Benchmark for Co5B2P (I4/mcm)

Lattice constant c. Calculations give 10.5 Å with PBE. In the lab it is 10.2 Å (powder).

Lattice constant a. Calculations give 5.279 Å with PBE. In the lab it is 5.42 Å (powder).